DFT results

When Al substituting for Si in WGeSi (I4mm) (1 in 9) is calculated with GGA-PBE, the density of states within about 0.4 eV of the Fermi energy is 0.213 states/eV per atom.

When C-site O (O_{C}) in ordered Ta0.5Nb0.5C (R-3m) (site fraction 1/14) is calculated with GGA-PBEsol, the density of states within about 0.4 eV of the Fermi energy is 0.344 states/eV per atom.

When a (110)-oriented surface of chalcopyrite CuGaSe2 (4.0 Å slab) is calculated with DFT-LDA, the valence band maximum below the vacuum level is 5.87 eV.

When CdSnIBr3 (Cm) is calculated with PET-OMat-S (machine-learned potential) (remark: doubtful: it includes the strain energy of another functional's geometry), the heat of formation is -0.88 eV per atom.

When Na3BS3 (C2/c) is measured, the volume is 20.90 Å³/atom (diffraction). We ran PET-OMat-S (machine-learned potential) on Na3BS3 (C2/c) and found that its atomic volume is 21.2 Å³/atom.

When In2CTe (R3m) is calculated with GGA-PBE (remark: without LO-TO splitting), the highest phonon wavenumber at q = 0 (without LO–TO splitting) is 476 cm-1.

When Se-site S (S_{Se}) (site 1 of 3) in PbPSe3 (P21/c) (site fraction 1/24) is calculated with WC (remark: doubtful: it includes the strain energy of another functional's geometry), the substitutional energy is -0.24 eV.

We ran PET-OMAD-S (machine-learned potential) on GeSi3C6 (Cm) and found that its bulk elastic modulus is 180 GPa.

When Na4Br3Cl (Pm-3m) is calculated with GGA-PBE, the vt (polycrystal) is 2.049 km s⁻¹ and the ΘD (elastic) is 227.9 K.

We ran HSE03 on a freestanding sheet of ZrSnS4 (P2/m) (2L) and found that its valence band maximum below the vacuum level is 7.05 eV.

We ran r²SCAN on a (11-20)-oriented surface of AlGa2As3 (P3m1) (8.0 Å slab) and found that its EA is 3.99 eV.

When a (11-20)-oriented surface of ordered Cd0.5Hg0.5S (R3m) (8.3 Å slab) is calculated with GGA-PBEsol, the EA is 4.66 eV.